Crystal & Symmetry & Method & Volume [Å3/atom] & lab value \\
\hline
monoclinic Sb3O6TeCl & Cm & r²SCAN+rVV10 & 22.4 & - \\
orthorhombic Ca2Ag5Zn5 & Pmmm & DFT-r2SCAN & 18.8 & - \\
Pd3GaBi2 & Cmc21 & DFT-r2SCAN & 20.2 & - \\
rhombohedral Ba3Y3ScTe8 & R-3m & r²SCAN+rVV10 & 36.1 & - \\
orthorhombic ZrPdGa & Pnma & DFT-r2SCAN & 17.6 & - \\
Sr2NiPd3As4 & P-4m2 & DFT-r2SCAN & 19.4 & - \\
orthorhombic MgSiO3 (magnesium metasilicate) & Pna2_1 & DFT-r2SCAN & 10.5 & MgSiO3 (Pbca): volume = 10.42 Å³/atom (diffraction) \\
CaBeSbH & P3m1 & DFT-r2SCAN & 17.3 & - \\
monoclinic NaAc2TaO6 & P2_1/c & DFT-r2SCAN & 14.6 & - \\
triclinic C10H10F2S2 & P-1 & r²SCAN+rVV10 & 10.0 & volume = 10.82 Å³/atom (296 K, diffraction) \\
orthorhombic Sr5Si2P6 & Pbam & r²SCAN+rVV10 & 24.7 & - \\
monoclinic Tl3Bi2CrSe6 & C2/m & r²SCAN+rVV10 & 27.3 & - \\